With Boltzmann equation in PET-MAD, on a structure that the potential relaxed and DFT didn't, we obtain for ZnGeN2 in P-4m2 (temperature: 300, grain: 20) an isotropic average of the lattice thermal conductivity κ_l at 300 K from MLP-based BTE calculations of 71.86 W m-1 K-1, a lattice thermal conductivity (LTC) along the highest-LTC direction, MLFF-based BTE, 300 K of 75.82 W m-1 K-1, a phonon thermal conductivity κ_ph in the direction where it is lowest, from the Boltzmann equation with an ML potential at 300 K of 63.93 W m-1 K-1, a ratio of largest to smallest principal lattice thermal conductivity at 300 K from the phonon Boltzmann equation with a machine-learnt potential of 1.19, an average isotopically pure lattice thermal conductivity at 300 K (BTE, machine-learning potential) of 85.67 W m-1 K-1 and a mean frequency-normalised phonon linewidth at 300 K from MLIP-based Boltzmann transport of 0.45 %.
With r2SCAN meta-GGA, we obtain for Lu₄C₃ in I4̄3d (temperature: 300, carriers: electrons, doping: 19) an electron drift mobility along the second-best axis at T = 300 K from AMSET of 128 cm²/Vs, a polar optical phonon (POP) fraction of intrinsic electron scattering at 300 K of 88 %, an intrinsic electron–polar-phonon scattering rate at 300 K of 37.1 per ps, a μ_n from AMSET at 300 K and 10¹⁹ electrons/cm³ of 189 cm²/Vs, an electron conductivity σ_n at 300 K (10¹⁹ electrons/cm³, AMSET) of 302 S/cm and an AMSET power factor at 300 K and optimal electron doping along the most favourable axis of 22.5 μW/(cm K²).
Calculations on BeAl₂S₄ in I4̄ (temperature: 300) with Boltzmann equation in r²SCAN yield an average κ_L (r2SCAN, 300 K) of 24.1 W m-1 K-1, a minimum over directions of the lattice thermal conductivity κ_l at 300 K from r2SCAN Boltzmann transport of 22.59 W m-1 K-1, a κ_L anisotropy (max/min) at 300 K from the r²SCAN phonon BTE of 1.20, a mean relative phonon linewidth at 300 K (BTE, r2SCAN) of 0.53 % and a Wigner coherence term as a fraction of the total lattice thermal conductivity at 300 K (r2SCAN, Boltzmann transport) of 0.28 %.
Calculations on Mg2In4Ge2AsP7 in Cm with HSE06 hybrid DFT yield a volume per atom of 24.1 A^3/atom.
Calculations on Ag₄Hf₃S₈ in P2₁3 with r2SCAN meta-GGA yield a bulk modulus B_0 of 63 GPa.
Calculations on Cs2TlP7 in Cc with r²SCAN+rVV10 yield a bulk modulus B_0 of 12 GPa.
With vdW-DF-cx, we obtain for PtS₂ (platinum disulphide) in P3̄m1 a volume per atom of 17.6 A^3/atom. Experimentally, it has a volume of 18.26 Å³/atom (diffraction).
With r2SCAN meta-GGA, we obtain for a (0001) slab of YGe₂Si₆O in R3̄m an IP of 3.00 eV.